Formula; Symmetry; System; Functional; Remark; Result; lab value
ordered Sn₀.₅Si₀.₅C; P4̄m2, No. 115; +1% (100) biaxial strain; DFT (PBEsol); -; "E(ε) − E(0) 3.170 meV/atom; mean in-plane stress σ∥ (positive = tensile) 3.997 GPa"; -
Zr₂CoCu; Pm, No. 6; uniaxial [001] strain of -1.5%; DFT-LDA; -; "density of electronic states g(E) within roughly 0.2 eV on either side of the Fermi level 0.878 states/eV per atom; average electron speed at the Fermi level 2.318 10⁵ m/s"; -
ordered Hf₀.₂₅Zr₀.₇₅Se₂; P4̄m2, No. 115; -; DFT (PBE); -; atomic volume 24 A^3/atom; -
YGaN₂; P3̄m1, No. 164; -; DFT (PBE); doubtful: it includes the strain energy of another functional's geometry; formation energy from the elements -0.7 eV per atom; -
Co₃Al; Pmmn, No. 59; -; DFT (PBEsol); -; "ρ_calc 7.746 g cm⁻³; ⟨dNN⟩ 2.452 Å; lattice parameter a 4.052 Å; lattice parameter b 4.999 Å; lattice parameter c 4.313 Å; mean distance between the cobalt site and the 12 closest atoms 2.489 Å"; -
YInAl₂O₆; P3̄m1, No. 164; cell parameters taken from ScInAl₂O₆; DFT (PBEsol); -; electron effective mass 0.43 m0; -
ordered In₀.₇₅Ga₀.₂₅S; I4̄2m, No. 121; -; DFT-LDA; without LO-TO splitting; highest phonon wavenumber at q = 0 (without LO–TO splitting) 358 cm-1; -
MnTiO₃; Imma, No. 74; -; DFT (PBEsol); not the ground state; atomic volume 10 A^3/atom; MnTiO3 (R-3): volume = 10.89 Å³/atom (diffraction)